DFT results

formula; space group; system; functional; volume [Å³ per atom]; experimental value
Fe2V2O5F3; Amm2; -; r2SCAN+U; 10.6; -
Mg2Cr3O8; P63mc; -; r2SCAN+U; 10.4; -
KAg3TiTe4; P-43m; -; DFT-r2SCAN; 34.5; -
NiP; Pbca; -; DFT-r2SCAN; 12.5; volume 12.72 Å³/atom (diffraction)
K2CrCl4 (potassium tetrachlorochromate(II)); P21/c; -; r2SCAN+rVV10; 26.7; -
TaON (tantalum oxynitride); I41md; -; DFT-r2SCAN; 13.1; TaON (P21/c): volume 10.76 Å³/atom (diffraction)
RbPaN2; Imma; spin polarization neglected; DFT-r2SCAN; 21.1; -
MnCoB2; Pmc21; -; DFT-r2SCAN; 8.0; -
vacancy-ordered double perovskite cesium hexachloroplumbate(IV); Fm-3m; -; DFT-PBE; 35.5; volume 31.57 Å³/atom (diffraction)
K3Mn2P2F; I4/mmm; -; DFT-r2SCAN; 22.8; -
SnS (tin monosulfide); I41md; -; DFT-PBE; 25.7; SnS (Pnma): volume 24.19 Å³/atom (diffraction)
Ba(OH)2; Pnma; -; DFT-r2SCAN; 14.0; Ba(OH)2 (P21/c): volume 12.35 Å³/atom (10 K, diffraction)
HgAl2S4; I-4; -; HSEsol; 22.1; volume 22.07 Å³/atom (diffraction)
Ba3Mg6Pt2Cu4; I4/mmm; -; DFT-r2SCAN; 23.2; -
Zr2SnSb3; P21/m; -; DFT-r2SCAN; 24.1; -
SrMo2O7; Cmme; -; DFT-r2SCAN; 17.4; -
Mn2PI; P-3m1; -; DFT-r2SCAN; 23.0; -
Ti5Sb2S3; R-3m; spin polarization neglected; DFT-PBE; 17.3; -
TiCrSn; I4mm; -; DFT-r2SCAN; 17.7; -
SrTc2O8; I4/m; -; DFT-PBE; 22.2; -
Au3I2Br; C2/m; -; optB86b-vdW; 31.9; -
Th2Sb; I4/mcm; -; DFT-r2SCAN; 31.1; -
Si4ON4; Pmm2; -; DFT-r2SCAN; 12.3; -
Cs4Sn3Br12; R3m; -; r2SCAN+rVV10; 36.8; -
PtAl3; Cmcm; -; DFT-r2SCAN; 16.8; -
half-Heusler LiZnAs; F-43m; -; DFT-r2SCAN; 17.2; -
InBr; Pm-3m; -; r2SCAN+rVV10; 30.2; InBr (Cmcm): volume 32.67 Å³/atom (diffraction)
Ac2CoMnO6; P-1; -; r2SCAN+U; 12.3; -
Sr2CaF6; I4/mmm; -; DFT-r2SCAN; 15.2; -
Sc2TiAlGe; P4mm; -; DFT-PBE; 19.0; -
CrNb2O6; P42/mnm; -; r2SCAN+U+rVV10; 11.1; -
Sr2Fe3O6Cl; Fmm2; -; DFT-r2SCAN; 18.4; -